Calculated properties

[GFN1-xTB (tight binding)] titanium(III) sulfide in R-3, +1.5% uniaxial strain along [11-20] (remark: doubtful: it relaxed to a cell whose proportions differ from the given one's by over 8%): cell volume per atom = 17.9 Å³/atom
[PET-OMat-S (machine-learned potential)] intermetallic W2Co3Al in P4/mmm: cell volume per atom = 12.6 Å³/atom
[MACE-MPA-0 (machine-learned potential)] Au7Cu2In2 in C2/m: cell volume per atom = 18.9 Å³/atom
[HSE06 hybrid DFT] 36H-silicon carbide, +3% uniaxial strain along [0001]: cell volume per atom = 10.5 Å³/atom; vs experiment: unstrained SiC (P3m1): volume = 10.33 Å³/atom (diffraction)
[DFT (PBEsol)] intermetallic PtAu5 in P-62m, -2% uniaxial strain along [1-100]: cell volume per atom = 16.6 Å³/atom
[PET-OMat-S (machine-learned potential)] intermetallic Al5PtCo2 in I4/mmm: cell volume per atom = 13.4 Å³/atom
[HSE06 hybrid DFT] Ge3Si2 in R3m, at 6 GPa: cell volume per atom = 20.3 Å³/atom
[DFT (PBEsol)] intermetallic HfMnRhFe in P-42m: cell volume per atom = 14.1 Å³/atom
[MACE-MPA-0 (machine-learned potential)] BaSb in P63/mmc: cell volume per atom = 42.8 Å³/atom
[DFT (PBEsol)] intermetallic TiRuPtZn in F-43m: cell volume per atom = 13.9 Å³/atom
[r²SCAN+rVV10] Ru2CoAgAl6 in Amm2: cell volume per atom = 13.7 Å³/atom
[r2SCAN meta-GGA] YRu3AlSn in P63/mmc, +1.2% biaxial strain in the (0001) plane: cell volume per atom = 18.4 Å³/atom
[r2SCAN meta-GGA] rhombohedral aluminum carbide: cell volume per atom = 11.4 Å³/atom; vs experiment: volume = 11.42 Å³/atom (diffraction)
[BEEF-vdW] calcium copper zinc germanide (CaCuZnGe2) in I-4m2: cell volume per atom = 19.0 Å³/atom
[DFT (PBEsol)] C8Si6TaV in Pm, -1.5% uniaxial strain along [100]: cell volume per atom = 10.9 Å³/atom
[rev-vdW-DF2] Mo2STe7V2 in P3m1, -0.5% uniaxial strain along [0001]: cell volume per atom = 24.1 Å³/atom
[DFT (PBEsol)] manganese palladium indium antimonide (Mn2Pd4InSb) in R-3m: cell volume per atom = 15.9 Å³/atom
[PET-OMat-S (machine-learned potential)] barium bismuth tantalum oxide (Ba2BiTaO6) in R-3, -1.6% uniaxial strain along [11-20] (remark: doubtful: the cells may differ in a second way, such as a distortion that only some of them made, so their differences needn't come from the stated change): cell volume per atom = 16.2 Å³/atom
[r2SCAN meta-GGA] intermetallic Nb2Mn in I4/mmm: cell volume per atom = 15.6 Å³/atom
[PET-MAD-S 1.6 (machine-learned potential)] intermetallic CuAl in Cmcm: cell volume per atom = 13.3 Å³/atom; vs experiment: CuAl (C2/m): volume = 14.03 Å³/atom (diffraction)
[DFT (PBEsol)] RuIr in P-3m1, -3% biaxial strain in the (0001) plane: cell volume per atom = 13.2 Å³/atom
[DFT (PBEsol)] GeO6Si2Zn in P3m1: cell volume per atom = 10.2 Å³/atom
[DFT (PBEsol)] Al4AsInSb4 in Imm2: cell volume per atom = 29.0 Å³/atom
[rVV10] C4H16Cl6N2Pt in Immm, -1.6% uniaxial strain along [100]: cell volume per atom = 13.1 Å³/atom